{"formula": "C2CoO6Rb2", "sg": "Fdd2, no. 43", "xc": "r2SCAN meta-GGA", "net magnetization [μB per atom]": 0.00}
{"formula": "Cs2Pb2Cl3Br3", "sg": "P-4m2", "case": "+3% biaxial strain in the (001) plane", "xc": "DFT (PBE)", "average electron effective mass [m_0]": 0.28}
{"formula": "AgInSe2", "sg": "I4/mcm", "xc": "CHGNet 0.3.0 (machine-learned potential)", "volume [Å³/atom]": 24.3, "measured": "AgInSe2 (I-42d): volume = 27.00 Å³/atom (diffraction)"}
{"formula": "alpha-Sn", "sg": "Fd-3m, no. 227", "xc": "DFT (PBEsol)", "bulk modulus K [GPa]": 43, "measured": "bulk modulus = 43 GPa (diamond cubic (alpha))"}
{"formula": "Heusler Co2FeIn", "sg": "Fm-3m, no. 225", "case": "pressure: 9 GPa", "xc": "PET-OMat-S (machine-learned potential)", "volume [Å³/atom]": 12.7, "measured": "Co2FeIn (Fm-3m) at ambient pressure: volume = 11.67 Å³/atom (diffraction)"}
{"formula": "GaInS2", "sg": "P-3m1, no. 164", "xc": "PET-OMat-S+D3(BJ) (machine-learned potential)", "frequency of the lowest Γ-point optical mode (negative values denote imaginary frequencies) [1/cm]": 21.97}
{"formula": "Li2N2Th", "sg": "P-3, no. 147", "case": "pressure: 3 GPa", "xc": "AM05", "calculated band gap [eV]": 2.10}
{"formula": "I2Sr", "sg": "Fm-3m, no. 225", "case": "(001)-plane biaxial strain: -1.5%", "xc": "r2SCAN meta-GGA", "remark": "doubtful", "average electron effective mass [m_0]": 0.52}
{"formula": "H2Na2OTe", "sg": "Pm, no. 6", "case": "-3% strain along the [010] axis, no transverse cell relaxation", "xc": "HSE06@PBE", "calculated direct band gap [eV]": 2.360}
{"formula": "Pb4SSeTe2", "sg": "Pm, no. 6", "xc": "rVV10", "formation energy per atom [eV atom⁻¹]": -0.47}
{"formula": "Al3GaTi4", "sg": "Pmmm, no. 47", "case": "(010)-plane biaxial strain: +1%", "xc": "DFT (PBE)", "density of states at the Fermi energy [states/eV per atom]": 0.862, "mean in-plane stress (negative in compression) [GPa]": 2.184}
{"formula": "Fe2MnNi6Pd3", "sg": "Pm, no. 6", "xc": "MACE-MPA-0 (machine-learned potential)", "remark": "without LO-TO splitting", "highest phonon wavenumber at q = 0 (without LO–TO splitting) [1/cm]": 248}